According to optPBE-vdW, AlB2-type CaSi2 (P6/mmm, hexagonal) has a mean atomic volume of 20.8 Å3/atom. Experimentally, CaSi2 (P-3m1) has a volume of 22.25 Å³/atom (diffraction).
At the MACE-MPA-0 (machine-learned potential) level, Zr2Ti2IrCu (P4/mmm, tetragonal) (m/n superlattice, m = 1, n = 1) shows a mean atomic volume of 17.3 Å3/atom.